Crystal	Space group	System	measured	Theory	Remark	Result
Fe$_{2}$Co$_{3}$Cu$_{3}$	P-4m2	-	-	SevenNet-0 (machine-learned potential)	-	elastic constant C44 63.37 GPa
Cs2CuF6	Fm-3m	-1.5% biaxial strain in the (001) plane	-	PBEsol	-	density 4.276 g/cm³; mean distance to the nearest neighbour 2.119 Å
anti-K2NiF4-type Sr$_{4}$P$_{2}$O	-	-	-	PBE	-	computed band gap 1.3 eV
GeBiSbSe$_{4}$	-	2D sheet	-	r2SCAN	doubtful	electron affinity 5.6 eV
h-boron nitride	P6$_{3}$/mmc	-	BN (hexagonal (h-BN), P63/mmc): smallest direct gap = 6.45 eV (film, doped, 300 K, photocurrent excitation spectroscopy)	GW (G0W0 from PBE)	-	computed smallest direct gap 5.123 eV
cubic lanthanum aluminate	-	+3% biaxial strain parallel to (111)	-	PET-MAD-S 1.6 (machine-learned potential)	without LO-TO splitting	highest zone-center phonon 603 cm-1
HfRu$_{2}$N$_{3}$	P-3m1	-	-	SCAN	-	density of states within about 0.2 eV of the Fermi level 0.570 states/eV per atom
Sr$_{2}$GaNbO$_{6}$	P4/mmm	-	-	LDA	-	density 5.970 g/cm³; mean distance to the nearest neighbour 2.080 Å; lattice constant a 3.920 Å; lattice constant c 7.854 Å; mean distance from the Ga site to its 6 nearest neighbours 1.972 Å
InB$_{3}$Sb$_{4}$	P-43m	-	-	vdW-DF-cx	-	formation energy 0.5 eV/atom
ZrGeO4	I41/a	+2.25% uniaxial strain along [001]	unstrained ZrGeO4 (I41/a): volume = 10.41 Å³/atom (diffraction)	SevenNet-l3i5 (machine-learned potential)	-	volume 11 Å³/atom
fluorite-type nickel disilicide	-	+3% (111) biaxial strain, out-of-plane dimension fixed	-	r2SCAN	-	density of states at the Fermi level 0.283 states/eV per atom; mean Fermi velocity 6.851 10⁵ m/s; energy relative to the unstrained cell 26.10 meV/atom; mean in-plane stress, positive in tension 9.745 GPa
defect chalcopyrite mercury gallium selenide	-	uniaxial [001] strain of +0.75%	-	CHGNet 0.3.0+D3(BJ) (machine-learned potential)	-	volume 25 Å³/atom
ordered In$_{0.75}$Ga$_{0.25}$S	I422	under 0.5 GPa pressure	-	PBE	-	volume 25 Å³/atom
α-vanadium pentoxide	-	+1% (100) biaxial strain, out-of-plane dimension fixed	unstrained V2O5 (Pmmn): smallest direct gap = 2.3 eV (powder, diffuse reflectance)	PBE0	-	computed smallest direct gap 4.446 eV
AlBP$_{2}$	P3m1	-	-	PET-MAD-S 1.6 (machine-learned potential)	without LO-TO splitting	highest zone-center phonon 699 cm-1
ordered ZnS$_{0.5}$Se$_{0.5}$	P6$_{3}$mc	+3% biaxial strain parallel to (0001)	-	PET-OMat-S (machine-learned potential)	without LO-TO splitting	highest zone-center phonon 309 cm-1